Computed values

Q: What does PBE give for orthorhombic Cu3Ge (wavelength: 633, thickness: 10)?
A: The CIELAB chroma is 2, the solar absorptance αs (flat surface) is 32 %, the visible light transmission (VLT) at 10 nm film thickness is 18 %, the energy width of the hyperbolic regime is 0.00 eV and the polarised reflectance contrast ΔR at 633 nm is 2 points.

When LuOI (P4/nmm) is measured, the volume is 22.80 Å³/atom (293 K, diffraction).
Task: estimate the optB86b-vdW result for LuOI [P4/nmm, tetragonal].
Answer: volume per atom 22.7 Å³/atom

Task: estimate the r2SCAN+rVV10 result for 4H-GaSe.
Answer: net magnetization 0.00 μ_B/atom

Q: What does r2SCAN+rVV10 give for antifluorite Li2Te?
A: The computed energy gap is 2.86 eV.

Task: estimate the r2SCAN+rVV10 result for Zr2SiPS2 [P-4m2, tetragonal].
Answer: current spin polarization P (majority minus minority) 0.0 %, √⟨v_F²⟩ 6.07 10⁵ m/s, smallest unscreened plasma frequency for any polarisation direction 1.78 eV, product of bulk resistivity and electron mean free path 19.3 10⁻¹⁶ Ω m², resistivity–mean free path product along the most favorable axis 14.5 10⁻¹⁶ Ω m² and ρ × λ (worst-case axis) 57.6 10⁻¹⁶ Ω m²

Task: estimate the r2SCAN result for GaBa [Pm-3m, cubic].
Answer: highest magnetic moment on any atom 0.56 μ_B, magnetization 0.00 T, unsigned degree of spin polarisation at EF 0.0 % and energy of the lowest non-ferromagnetic order relative to the ferromagnetic state -39 meV per magnetic atom

Q: What does r2SCAN+rVV10 with independent particles and HSE06's gap give for InCdCl3 [Pnma, orthorhombic]?
A: The IPA optical dielectric constant is 4.39, the Abbe coefficient is 13.1, the difference in optical absorption threshold between polarizations is 0.81 eV, the theoretical maximum solar cell efficiency for a film 500 nm thick is 3.5 % and the absorption coefficient at 589 nm is 0.00 per μm.

Task: estimate the r2SCAN result for Al2Th2C3 [C2/m, monoclinic].
Answer: volume per atom 15.8 Å³/atom

Task: estimate the r2SCAN result for Ca4BN3H2 [R-3m, rhombohedral].
Answer: pressure coefficient of the mean refractive index 7.75 10⁻³ per GPa, maximum stress-optic coefficient 9 per TPa, largest longitudinal-mode acousto-optic figure of merit 3.53 10⁻¹⁵ s³/kg and highest value of the Brillouin figure n⁷p²/(ρv) 272.6 10⁻⁹ m² s/kg

Task: estimate the r2SCAN result for CoF3 [R-3c, rhombohedral].
Answer: computed minimum direct band gap 1.11 eV

Task: estimate the r2SCAN, of the electrons alone, at long wavelengths result for Zr2NaN3 [P-3m1, trigonal].
Answer: refractive index n 2.703 and birefringence δ 0.776

Task: estimate the r2SCAN result for Cr2C3N6 [R-3c, rhombohedral].
Answer: highest magnetic moment on any atom 2.48 μ_B, magnetization 0.57 T and energy of the lowest non-ferromagnetic order relative to the ferromagnetic state 22 meV per magnetic atom

Task: estimate the r2SCAN+rVV10 result for BaSi7 [C2/m].
Answer: volume per atom 19.9 Å³/atom

Q: What does r2SCAN give for CuLi2P2 [Immm, orthorhombic]?
A: The formation energy is -0.47 eV atom⁻¹.

Q: What does r2SCAN give for Cu2BiSbSe4 [Pmn21, orthorhombic]?
A: The static εr is 14.3.

Q: What does r2SCAN+rVV10 give for ZnLi2Sb [F-43m, cubic]?
A: The net magnetization is 0.00 μ_B/atom.

Task: estimate the r2SCAN+rVV10 result for NaLi3N [R3m].
Answer: min ω_opt(Γ) 81 cm⁻¹ and maximum zone-center phonon frequency without the nonanalytic correction 635 cm⁻¹

Task: estimate the r2SCAN result for LiCaCl3 [C2/c] (temperature: 300).
Answer: highest principal lattice thermal conductivity (LTC) at 300 K from an r2SCAN phonon BTE calculation 1.80 W/mK, minimum over directions of the lattice thermal conductivity κl at 300 K from r2SCAN Boltzmann transport 0.96 W/mK, ratio of maximum to minimum directional lattice thermal conductivity at 300 K from the Boltzmann transport equation with the r2SCAN functional 1.88, isotopically pure average lattice thermal conductivity at 300 K (r2SCAN, BTE) 1.36 W/mK, mean relative phonon linewidth at 300 K (BTE, r2SCAN) 3.8 % and off-diagonal fraction κOD/κL at 300 K (BTE, r2SCAN) 21 %

Q: What does r2SCAN, from the optical spectrum give for Cu2Li2NaP2 [P63mc, hexagonal]?
A: The conduction-electron plasma energy is 4.25 eV.

In the lab, WO3 (P21/c) shows a volume of 13.24 Å³/atom (diffraction).
Q: What does r2SCAN+rVV10 give for WO3 [Fd-3m, cubic]?
A: The volume per atom is 16.7 Å³/atom.

Q: What does r2SCAN give for VCdO3Cl [Pnma, orthorhombic]?
A: The crystallographic density Dx is 4.14 g/cm³, the energy relative to competing phases is 4 meV atom⁻¹ and the atomization energy per atom is 4.66 eV atom⁻¹.

Q: What does r2SCAN+rVV10 give for rhombohedral perovskite CsGeI3?
A: The static εr is 17.0.

Task: estimate the phonons alone in r2SCAN, at 300 K result for Pd4Cu3Zn [Im-3m].
Answer: electron λ_mfp (300 K, r2SCAN) 55.9 nm

Q: What does HSE06 give for K7O2Br3 [I4/mmm, tetragonal]?
A: The computed minimum direct band gap is 2.18 eV.

Q: What does r2SCAN give for Hf3SrRa2O9 [Fmmm, orthorhombic]?
A: The incompressibility is 164 GPa, the shear elastic modulus is 104 GPa and the Young's modulus E is 257 GPa.

Task: estimate the r2SCAN result for CrMoC2 [P-6m2, hexagonal].
Answer: crystallographic density Dx 7.65 g/cm³, energy relative to competing phases 106 meV atom⁻¹, atomization energy per atom 6.06 eV atom⁻¹ and density of states at the Fermi level 0.26 per eV per atom

Task: estimate the r2SCAN result for GaMgBa [Pnma, orthorhombic].
Answer: √⟨v_F²⟩ 3.03 10⁵ m/s and intermediate plasma frequency ωp normalized to the smallest ωp 1.2

Task: estimate the HSE06 result for Hg8Sb3O4F15 [P-1].
Answer: computed energy gap 2.53 eV

Task: estimate the r2SCAN result for Cs2TlH2 [P4/nmm].
Answer: formation energy -0.14 eV atom⁻¹

Task: estimate the r2SCAN+rVV10, for the best-conducting or the mean polarisation result for PtCuBi [F-43m].
Answer: lowest plasmon excitation energy (polarization-averaged or polarized along the best-conducting direction) 14.10 eV

Task: estimate the r2SCAN result for Pd2HfLi [Fm-3m, cubic].
Answer: formation energy -0.60 eV atom⁻¹

Q: What does DD-r2SCANH give for CaCH [C2/m, monoclinic]?
A: The computed energy gap is 3.71 eV.